At the PET-OMat-S (machine-learned potential) level, InGaAl8As10 (Cm) shows a lowest zone-center optical phonon frequency (negative if imaginary) of 47.23 1/cm. When BaTiO3 (P4mm) is measured, the electronic permittivity is 5.3 (tetragonal perovskite, single crystal, ellipsometry), the refractive index is 2.4 (average index) and the size of the birefringence is 0.055 (tetragonal, single crystal, at 589 nm, 298 K). According to PBEsol, tetragonal barium titanate (P4mm) has a lowest zone-center optical phonon frequency (negative if imaginary) of -115.7 1/cm, an average electronic part of the relative permittivity of 6.199, a direction-averaged n(0) of 2.490 and a double refraction (n_e − n_o) of -0.161. According to PET-MAD-S 1.6 (machine-learned potential), B2NP (P3m1) has a lowest zone-center optical phonon frequency (negative if imaginary) of 300.1 1/cm. According to PBEsol, cubic potassium calcium fluoride has a lowest zone-center optical phonon frequency (negative if imaginary) of -50.36 1/cm. At the MACE-MPA-0 (machine-learned potential) level, In6P5As (Cm) shows a lowest zone-center optical phonon frequency (negative if imaginary) of 40.88 1/cm. According to PBE, Pb2SeTe (R-3m) (-1% biaxial strain in the (0001) plane) has a lowest zone-center optical phonon frequency (negative if imaginary) of 20.31 1/cm. At the PBE level, a 2D form of cupric oxide (CuO) shows a lowest zone-center optical phonon frequency (negative if imaginary) of 121.4 1/cm. According to PET-MAD-S 1.6 (machine-learned potential), GaAl2P3 (Imm2) has a lowest zone-center optical phonon frequency (negative if imaginary) of 117.4 1/cm. According to PET-MAD-S 1.6 (machine-learned potential), Al3PAsSb (P3m1) has a lowest zone-center optical phonon frequency (negative if imaginary) of 59.38 1/cm. Measurements on unstrained Nb2O5 (B, C2/c) find a refractive index of 2.64 (at 632.8 nm). At the PBEsol level, niobium pentoxide (Nb2O5) (Pbam) (uniaxial strain ε = -0.5% along [010]) shows a lowest zone-center optical phonon frequency (negative if imaginary) of 56.82 1/cm, an average electronic part of the relative permittivity of 4.429 and a direction-averaged n(0) of 2.104. According to MACE-MPA-0 (machine-learned potential), ordered AgGa0.5Al0.5O2 (P-3m1) has a lowest zone-center optical phonon frequency (negative if imaginary) of 54.04 1/cm. According to MACE-MPA-0+D3(BJ) (machine-learned potential), ordered Mg0.25Cd0.5Zn0.25Te (Cm) has a lowest zone-center optical phonon frequency (negative if imaginary) of 24.95 1/cm. According to PBEsol, wurtzite cadmium sulfide (P63mc) has a lowest zone-center optical phonon frequency (negative if imaginary) of 44.10 1/cm. At the PET-OMat-S (machine-learned potential) level, K2PtCl6-type Rb2MoCl6 shows a lowest zone-center optical phonon frequency (negative if imaginary) of 20.71 1/cm. According to PBE, Ba2SnTiO6 (Fm-3m) has a lowest zone-center optical phonon frequency (negative if imaginary) of 115.2 1/cm, an average electronic part of the relative permittivity of 5.334, a direction-averaged n(0) of 2.309 and a double refraction (n_e − n_o) of 0.000. Experimentally, ZnCO3 (R-3c) at ambient pressure has a refractive index of 1.7. Experimentally, ZnCO3 (smithsonite, R-3c) at ambient pressure has a size of the birefringence of 0.23 (at 589 nm). According to PBEsol, smithsonite (zinc carbonate) (R-3c) (at 5 gigapascals) has a lowest zone-center optical phonon frequency (negative if imaginary) of 148.9 1/cm, an average electronic part of the relative permittivity of 3.510, a direction-averaged n(0) of 1.873 and a double refraction (n_e − n_o) of -0.257.